Calculated properties

formula, space group, case, method, atomic volume [Å3/atom], observed
Ga6N2P3As, No. 156, -, vdW-DF2, 19.6, -
beta-Cu2HgI4, I-42m, -, rVV10, 33.6, volume = 32.45 Å³/atom (diffraction)
beta-Be3N2, -, -, LDA, 6.6, Be3N2 (Ia-3): volume = 6.75 Å³/atom (diffraction)
AgRh2Y3, No. 123, +0.75% biaxial strain in the (001) plane, HSE, 21.5, -
GaHfCa, No. 129, -, HSE12s+SOC, 25.9, -
MoNb4, No. 2, -, GGA-PBEsol, 17.0, -
Zn2SiO4 phase II, -, -, MACE-MPA-0 (machine-learned potential), 11.9, Zn2SiO4 (R-3): volume = 12.46 Å³/atom (diffraction)
PtLaAs, No. 63, -, r2SCAN+SOC, 22.5, -
Ga2AgLiTe4, No. 82, +3.6% uniaxial strain along [110], r2SCAN+D4, 30.2, -
N, No. 194, +3% uniaxial strain along [11-20], BEEF-vdW, 22.1, -
ZnMgSSe, No. 115, -, GGA-PBEsol, 22.5, -
YRa2AsO6, No. 225, -, GGA-PBEsol, 14.1, -
MgCdS2, R-3m, -, r²SCAN, 24.3, -
InAuHf, No. 63, -, GGA-PBEsol, 21.0, -
GaAl2PtSr2, No. 187, -, OFR2, 25.1, -
Al3N2As, No. 156, -, r²SCAN, 13.7, -
Ni2FeTe4, No. 12, -, PET-OMat-S (machine-learned potential), 20.1, -
AlInSc3N5, No. 107, -, PET-MAD-S 1.6 (machine-learned potential), 11.1, -
Zr3WC4, No. 38, -, PET-OMAD-S (machine-learned potential), 15.1, -
PdFeSc2, No. 123, -, PET-OMat-S (machine-learned potential), 16.6, -
Mg3Ir2RhSn3, P-62m, -, r2SCAN+SOC, 17.9, -
HfZnF6, No. 148, -, GGA-PBEsol, 15.9, -
CdZrPbO5, P-1, -, GGA-PBEsol, 13.8, -
Pd3Mo, No. 166, -, EAM (force field), 15.4, -